- greenockite (cadmium monosulfide), -2.4% strain applied along the [112̄0] axis: LDA lowest optical phonon frequency at Γ (imaginary shown as negative) 40.00 cm-1
- Zr5Al2C3 in R-3m: LAK electronic density of states near the Fermi level (within about 0.2 eV) 0.276 states/eV per atom
- Bi7AsSe4 in P3m1: r2SCAN+rVV10 (remark: doubtful: it includes the strain energy of another functional's geometry) formation enthalpy -0.16 eV per atom
- plumbous iodide (PbI₂), freestanding sheet: PBEsol valence band maximum below the vacuum level 6.32 eV
- orthorhombic Br₃CsCu₂ in Cmcm: WC calculated lowest direct band-gap energy E_dir 1.713 eV [measured: optical gap 3.89 eV (powder, photoluminescence excitation peak at room temperature)]
- cubic C₃Sn₅ in P4̄3m: r2SCAN (remark: doubtful) electronic density of states near the Fermi level (within about 0.2 eV) 0.167 states/eV per atom
- rhombohedral Si₉Sn in R3m: GFN1-xTB (tight binding) compression modulus 79 GPa
- CsRbMg2Cl6 in P-6m2, -2% biaxial strain in the (0001) plane: PBE a-axis lattice constant 7.190 angstrom, length of lattice vector c 6.262 angstrom, crystal density 2.842 g/cm³, average nearest-neighbor distance 2.728 angstrom, shortest Cl–neighbor distance in the first coordination shell 2.510 angstrom, maximum distance from Cl to its first-shell neighbors 2.512 angstrom
- tetragonal zirconium disulphide (ZrS₂) in P4₂/nmc: PBEsol atomic volume 20.0 Å^3/atom
- orthorhombic Ag₅In₃Sb₄ in Pmm2: revPBE (remark: doubtful: it includes the strain energy of another functional's geometry) formation enthalpy 0.15 eV per atom
- Pb2TiNbO6 in P4/mmm: SevenNet-l3i5 (machine-learned potential) atomic volume 13.2 Å^3/atom
- Co2Cu in I4/mcm: PBEsol electronic density of states near the Fermi level (within about 0.2 eV) 1.097 states/eV per atom, DOS spin polarization near EF -70.15 %, maximum local spin moment 1.699 μB
- tetragonal AgCd₃CoPd₃ in P4mm: PET-OMat-S (machine-learned potential) (remark: without LO-TO splitting) highest optical phonon frequency at Γ 181 cm-1
- ScB7N8 in Imm2: PBE+D3(BJ) atomic volume 9.6 Å^3/atom
- orthorhombic MnTe₂Zn in Pmmm: MACE-MPA-0 (machine-learned potential) formation enthalpy -0.17 eV per atom
- NbZr5N6 in C2/m: r2SCAN (remark: doubtful: it includes the strain energy of another functional's geometry) formation enthalpy -1.86 eV per atom
- trigonal Ag₂H₈SiZn in P3m1: r2SCAN+D3(BJ) electronic density of states near the Fermi level (within about 0.4 eV) 0.130 states/eV per atom
- tetragonal GeSi₇ in P4̄m2: revPBE (remark: without LO-TO splitting) highest optical phonon frequency at Γ 489 cm-1
- MgPbZnS3 in P3m1: PBEsol electron effective mass 0.28 m₀
- cubic Br₃La₃Mn in Pm3̄m: PET-OMat-S (machine-learned potential) (remark: not the ground state; without LO-TO splitting) highest optical phonon frequency at Γ 158 cm-1
- cubic GaLi₂Rh in F4̄3m, (001)-plane biaxial strain: -1.5%: LDA calculated energy gap 0.00 eV
- orthorhombic CoMnNi₂ in Pmmm: PBEsol formation enthalpy 0.01 eV per atom
- trigonal Al₃AsPSb in P3m1: PBE+D3 atomic volume 24.3 Å^3/atom
- rhombohedral Sb in R-3m, at 1.5 GPa: PET-OMAD-S (machine-learned potential) atomic volume 28.7 Å^3/atom [measured: Sb (R-3m) at ambient pressure: volume 29.99 Å³/atom (78 K, diffraction)]